At the r2SCAN level, SbO(PO4) in C2/c shows a ρ of 4.43 g/cc, an E_hull (compound itself excluded from the hull) of -105 meV atom⁻¹ and an E_coh of 4.82 eV/atom. At the r2SCAN level, Sc3Ir2 in I4/mmm shows a net magnetization of 0.00 μB/atom. At the r2SCAN level, GdGa3(BO3)4 in R32 shows a ρ of 5.17 g/cc, an E_hull (compound itself excluded from the hull) of 0 meV atom⁻¹ and an E_coh of 6.15 eV/atom. According to DD-r2SCANH, SiS2 in P42/nmc has a minimum direct energy gap less the fundamental gap with the dielectric-dependent hybrid DD-r²SCANH of 0.40 eV. At the the Boltzmann equation for a metal (on r2SCAN's electron-phonon coupling, with PBEsol's spin-orbit correction) level, Sc3Hf2N4 in C2/m (spin-orbit: if heavy) shows a r2SCAN electron-phonon resistivity at 300 K, SOC-corrected where applicable of 27.92 μΩ·cm, a r2SCAN electron-phonon resistivity at 300 K in the lowest-resistivity direction, including any SOC correction of 23.11 μΩ·cm, a resistivity anisotropy ρ_max/ρ_min (r2SCAN, with any spin-orbit correction) of 1.97, an electron λ_mfp (300 K, r2SCAN, any SOC correction applied) of 7.9 nm, a τ_Drude (300 K, r2SCAN, SOC-corrected where applicable) of 15.7 fs and a ρ(300 K) for 8 nm × 8 nm wire (r2SCAN, SOC-corrected where applicable) of 42.1 μΩ·cm. According to AMSET without the carriers' screening of phonons (r2SCAN's bands fitted to HSE06's, with spin-orbit coupling), YAgTe2 in P-421m has a POP share of the total electron scattering rate at 600 K (pure crystal) of 98 %, an n-type power factor anisotropy at 600 K (AMSET, best-axis peak over worst-axis value at the same doping) of 2.9, a maximum n-type power factor along the best axis at 600 K (AMSET) of 30.9 μW/(cm K²), an electrical conductivity σ calculated with AMSET for 10¹⁹ cm⁻³ electron doping at 600 K of 25 S/cm and an electron mobility at n = 10¹⁹ cm⁻³ and 600 K (AMSET) of 16 cm²/(V s). According to HSE06, BiMg2GaN4 in Pmn21 has a computed electronic band gap of 1.55 eV. According to r2SCAN, CdP2 in Pna21 has a volume per atom of 23.4 Å3/atom. In the lab, it shows a volume of 23.07 Å³/atom (diffraction). At the Kwant, on bands from HSE06 with spin-orbit coupling level, SrSe3 in Aea2 shows a J_peak (forward tunnelling) of 1.78 log₁₀ of A/cm², a zero-bias tunnelling resistance-area product R0A of -3.4 log₁₀ of Ω cm² and a tunneling current density at 0.3 V reverse bias of 4 log₁₀ of A/cm². According to PBE0, La2SiO5 in P21/c has a net magnetization of 0.00 μB/atom. At the r2SCAN level, YbMgGe in Pnma shows a K0 of 56 GPa. According to r2SCAN+rVV10, the (01-18) surface of CuPt-ordered Ga2AsP in R3m has a surface energy γ of 0.94 J/m². At the the Bethe-Salpeter equation for an X-ray absorption spectrum (on r2SCAN's bands) level, YAB (YAl3(BO3)4) in R32 (remark: at one of O's 3 sites) shows a BSE absorption cross-section at the first O K-edge peak of 1.33 Mb. According to DD-RSH-CAM with spin-orbit coupling, AgHg2AlS4 in I-42m has a computed electronic band gap of 1.96 eV. According to r2SCAN, CaNiPd3O8 in R-3m has a volume per atom of 13.4 Å3/atom. According to r2SCAN, a (103) slab of NbNiAs2 in Pnma (nonmagnetic calculation) has an E_vac − EF of 4.83 eV.